Simulation summary

vdW-DF-cx gives a neutral Cu vacancy defect in cuprite (red copper oxide) (periodic cell with 24 atoms) a computed widest gap near the Fermi level of 0.601 eV and a computed gap between filled and empty levels of 0.000 eV. When undoped Cu2O (Pn-3m) is measured, the band gap is 2.1 eV (direct).
PBE0 predicts that ordered Sc0.5In0.5N (space group P4/mmm) has a computed widest gap near the Fermi level of 2.073 eV and a computed gap between filled and empty levels of 2.073 eV.
revPBE gives TaNbO5 (space group Pmm2) a computed widest gap near the Fermi level of 2.083 eV and a computed gap between filled and empty levels of 2.083 eV.
HSE03 predicts that Pb substituting for Sn (site 2 of 3) in SnSiC2 (space group P3m1) (1 in 9) has a computed widest gap near the Fermi level of 1.791 eV and a computed gap between filled and empty levels of 1.791 eV.
hybrid DFT (HSE06) gives Nb substituting for Ta in Ta2O5 (space group Pbam) (1 in 8) a computed widest gap near the Fermi level of 4.396 eV and a computed gap between filled and empty levels of 4.396 eV. In the lab, undoped Ta2O5 (phase not stated) shows a band gap of 4.2 eV (300 K).
DFT (r2SCAN) predicts that a Ge substitutional on As in cadmium diarsenide (space group I4122) (6.25% Ge doping, +1% biaxial strain in the (001) plane) has a computed widest gap near the Fermi level of 0.606 eV and a computed gap between filled and empty levels of 0.000 eV. Experimentally, undoped CdAs2 (I4122) has a band gap of 1.0 eV (298 K).
AM05 gives a Cl substitutional on O (next to 1 Al) in In2ScAlO6 (space group P-6m2) (1 in every 18 substituted) a computed widest gap near the Fermi level of 1.861 eV and a computed gap between filled and empty levels of 0.000 eV.
DFT-PBEsol gives Ga4Al3N4P3 (space group Cm) a computed widest gap near the Fermi level of 0.243 eV and a computed gap between filled and empty levels of 0.243 eV.
B3LYP gives 2H-copper scandium oxide a computed widest gap near the Fermi level of 4.211 eV and a computed gap between filled and empty levels of 4.211 eV. Experimentally, CuScO2 (phase not stated) has an optical gap of 3.3 eV.
HSE06+D3(BJ) predicts that γ-trigermanium tetranitride (space group Fd-3m) has a computed widest gap near the Fermi level of 3.439 eV and a computed gap between filled and empty levels of 3.439 eV.
r2SCAN+rVV10 predicts that Br substituting for Se (site 2 of 2) in WSSe (space group P-6m2) (1 in 16) has a computed widest gap near the Fermi level of 0.868 eV and a computed gap between filled and empty levels of 0.000 eV. In experiments on WSSe (P3m1), the optical gap is 1.89 eV (film, 1 layer, 4 K, reflectance contrast and photoluminescence).
r2SCAN0 predicts that Bi substituting for As (site 2 of 3) in Al2PAs (space group Pm) (1 in 12) has a computed widest gap near the Fermi level of 2.699 eV and a computed gap between filled and empty levels of 2.699 eV.